1. HfTiSe2Te2 [P3m1], +2% biaxial strain in the (0001) plane: rVV10 lowest optical phonon at the zone centre (negative if imaginary) 22.41 cm⁻¹
2. LaAlTe2 [Pm, monoclinic]: HSE06 lattice constant a 4.473 Å, lattice constant b 4.406 Å, lattice constant c 6.320 Å, density 5.988 g/cm³, mean distance to the nearest neighbour 2.863 Å, β of the conventional cell 110.4 °
3. Ti2LiAl3 [Cmmm, orthorhombic]: r²SCAN density of states within about 0.2 eV of the Fermi level 0.445 states/eV per atom, Drude plasma energy (mean over directions) 3.738 eV, resistivity times mean free path, ρλ (mean over directions) 16.56 10⁻¹⁶ Ω m²
4. ordered Mg0.5Zn3.5SO3 [P3m1, trigonal]: SevenNet-l3i5 (machine-learned potential) bulk modulus 103 GPa
5. ordered Cd0.5Zn0.5Te [P-4m2, tetragonal]: HSE06 energy of formation -0.60 eV/atom
6. NaAgH3 [I4/mmm, tetragonal]: PET-OMat-S (machine-learned potential) energy of formation 0.03 eV/atom
7. ordered Cs0.5Rb0.5InCl3 [Cm, monoclinic]: r²SCAN elastic Debye temperature 117.7 K
8. Ag2GaBO4 [I-4, tetragonal], +0.75% biaxial strain in the (001) plane: MACE-MPA-0+D3(BJ) (machine-learned potential) energy relative to the unstrained cell 0.455 meV/atom, mean in-plane stress, positive in tension 0.843 GPa
9. Mg3ZnTe4 [I-42m]: r²SCAN+rVV10 energy of formation -0.89 eV/atom
10. ordered ZrS0.5Se0.5Te [P3m1, trigonal], -1% biaxial strain in the (0001) plane: r²SCAN+rVV10 density of states within about 0.2 eV of the Fermi level 0.157 states/eV per atom, energy relative to the unstrained cell 1.978 meV/atom, mean in-plane stress, positive in tension -1.126 GPa
11. CuC2N3 [Cmcm, orthorhombic], +2% biaxial strain in the (001) plane: optB88-vdW (remark: without LO-TO splitting) top optical phonon 2304 cm-1; vs observed: unstrained CuC2N3 (Cmcm): highest zone-centre phonon = 2294 cm⁻¹ (powder, Raman and infrared spectroscopy)
12. TaWAl2 [Pm]: PET-OMat-S (machine-learned potential) (remark: without LO-TO splitting) top optical phonon 356 cm-1
13. Cd2ScBiO6 [R3, rhombohedral]: SCAN computed band gap 1.74 eV
14. Pd2Zn3 [P-3m1]: HSE03 density of states within about 0.2 eV of the Fermi level 0.301 states/eV per atom
15. GdNi2B2C [I4/mmm, tetragonal]: HSE06 volume 10.8 Å³/atom
16. ZrPt2Se4Te2 [P3m1, trigonal]: rVV10 bulk modulus 45 GPa
17. Pt3Al [Fm-3m], on the lattice of Cu3Al: PBEsol+SOC computed band gap 0.00 eV
18. Ba2MgAl7 [P-4m2, tetragonal]: HSE03 volume 24.2 Å³/atom
19. YTlSe2 [P63/mmc], -1% biaxial strain in the (0001) plane: PET-OMat-S (machine-learned potential) volume 29.1 Å³/atom
20. ZrNi5 [Cmmm, orthorhombic], +1.6% uniaxial strain along [010]: HISS volume 11.9 Å³/atom
21. ScZr2ZnN [P4/mmm, tetragonal]: SG4 lowest optical phonon at the zone centre (negative if imaginary) 133.6 cm⁻¹
22. ScMn5 [F-43m]: PBEsol+SOC (remark: not the ground state) computed band gap 0.00 eV
23. TaPtGa [F-43m, cubic]: HLE17 hole mass (harmonic mean over directions) 0.143 m_e
24. AgGaGeO4 [I-4, tetragonal]: HSE06 computed band gap 2.91 eV
25. HfSnS4 [P3m1, trigonal], +1.5% uniaxial strain along [1-100]: HSE06+D3 lattice constant a 3.671 Å, lattice constant c 12.13 Å, density 5.037 g/cm³, mean distance to the nearest neighbour 2.543 Å, shortest distance from S to its first shell of neighbours 2.536 Å, longest distance from S to its first shell of neighbours 2.574 Å
26. Pb6ZnS2Se5 [R3m, rhombohedral]: r²SCAN energy of formation -0.52 eV/atom
27. CoMn [P4/mmm, tetragonal]: LDA net moment 0.25 μB/atom
28. CsRbAgSb [Ama2]: GGA-PBEsol volume 38.5 Å³/atom
29. Au4Ag3 [I4/mmm, tetragonal]: LDA density of states within about 0.2 eV of the Fermi level 0.308 states/eV per atom
30. Zr2C [R-3m, rhombohedral]: GGA-PBEsol density of states within about 0.2 eV of the Fermi level 0.508 states/eV per atom, mean Fermi velocity 3.949 10⁵ m/s, Drude plasma energy (mean over directions) 3.854 eV, Drude plasma energy (in the basal plane) 4.196 eV, Drude plasma energy (along c) 3.058 eV, resistivity times mean free path, ρλ (mean over directions) 14.99 10⁻¹⁶ Ω m²
31. ordered Ca3Mg0.5Cd1.5Ga [I4mm, tetragonal]: GGA-PBEsol density of states within about 0.4 eV of the Fermi level 0.612 states/eV per atom
32. VAuGa [P-62m, hexagonal]: LDA (remark: not the ground state) density of states within about 0.2 eV of the Fermi level 1.304 states/eV per atom, spin polarisation near the Fermi level 47.52 %, largest spin moment on one atom 1.675 μB